Computed values

rev-vdW-DF2 run on Sn₃GeSe₄ (space group Pm) finished: calculated band gap = 0.47 eV
GGA-PBE run on LuNiSi₃ (space group Cmmm) finished: lattice constant a = 3.887 Å, lattice constant b = 20.92 Å, lattice constant c = 3.903 Å
GGA-PBE run on Hf₂SnSiO₈ (space group I4̄m2), (100) plane strained biaxially by +2%, remaining dimensions unchanged finished: mean distance to the nearest neighbour = 1.871 Å, shortest distance from Hf to its first shell of neighbours = 2.087 Å, longest distance from Hf to its first shell of neighbours = 2.291 Å
GGA-PBEsol run on zinc-blende BP (space group F4̄3m) finished: calculated smallest direct gap = 3.374 eV [measured: BP (F-43m): smallest direct gap = 4.25 eV (film, photo- and electroreflectance)]
GGA-PBE run on MgSe (space group P6₃mc) finished: formation energy = -1.26 eV/atom [measured: MgSe (phase not stated): formation enthalpy = -65.2 kcal/mol (298 K)]
GGA-PBE run on ZrSi₅N₈ (space group I4̄), at the lattice parameters of GeSi₅N₈ finished: electron effective mass = 1.04 m_e
MACE-MPA-0 (machine-learned potential) run on MnHg2Sn2 (space group Fmmm) finished: shear modulus (Hill average) = 28.27 GPa, Young's modulus (Hill average) = 69.74 GPa
GGA-PBEsol run on CuFeOS (space group Pm) finished: magnetic moment = 0.00 μB/atom
PET-OMat-S (machine-learned potential) run on BiO₂ (space group P4₂/mnm), +3.6% uniaxial strain parallel to [001] finished: volume = 16.1 Å³/atom [measured: unstrained BiO2 (P21/m): volume = 23.80 Å³/atom (298 K, diffraction)]
HSE06@PBE run on Sn₃Si₃N₈ (space group Pm), (010) plane strained biaxially by +2.4%, remaining dimensions unchanged finished: calculated smallest direct gap = 2.442 eV
GGA-PBE run on BiFe2SbO6 (space group Cm), -1% biaxial strain in the (100) plane finished: longest distance from Sb to its first shell of neighbours = 2.091 Å, strain normal to the (100) plane = 0.264 %
GGA-PBE run on MnFePd₆ (space group P4/mmm) finished: formation energy = -0.17 eV/atom
r²SCAN run on InGaTe₂ (space group P4/mmm) finished: formation energy = -0.29 eV/atom
GGA-PBE run on La₂ScAlO₆ (space group P4/mmm), at 8 GPa finished: volume = 11.7 Å³/atom
GGA-PBE run on Pb3HgMgTe5 (space group R3m), +1.6% uniaxial strain along [0001] finished: lattice constant a = 4.484 Å, lattice constant c = 56.09 Å, density = 7.571 g/cm³, mean distance to the nearest neighbour = 3.147 Å, shortest distance from Pb to its first shell of neighbours = 3.242 Å, longest distance from Pb to its first shell of neighbours = 3.312 Å
HSE06@PBE run on In2GaAlN4 (space group P3m1), at 3 GPa finished: calculated band gap = 1.63 eV